Formula, Symmetry, Case, Method, Remark, Result, experiment
AgCuSe4SiZn, "I-4, tetragonal", -, DFT-LDA, -, volume 21.6 Å³/atom, -
Hf3O8Pb, "Immm, orthorhombic", -, hybrid DFT (HSE06), -, volume 12.7 Å³/atom, -
LaPtGe2Si, I4mm, -, rev-vdW-DF2, -, lowest optical phonon at the zone centre (negative if imaginary) 83.32 cm⁻¹, -
C3NbTa2, "Immm, orthorhombic", -, DFT (r2SCAN), -, volume 11.2 Å³/atom, -
Al6As5Sb, "P-4m2, tetragonal", -, DFT (PBEsol), doubtful, hole mass (harmonic mean over directions) 0.251 m_e, -
ScSeCl, F-43m, -, PBEsol+SOC, -, electron effective mass 1.32 m_e, -
MgIn2, P-62m, -, DFT (PBEsol), doubtful, density of states within about 0.2 eV of the Fermi level 0.457 states/eV per atom, -
aluminium nitride (AlN), "R3m, rhombohedral", at 5 GPa, GAM, -, volume 10.3 Å³/atom, AlN (P63mc) at ambient pressure: volume = 10.43 Å³/atom (diffraction)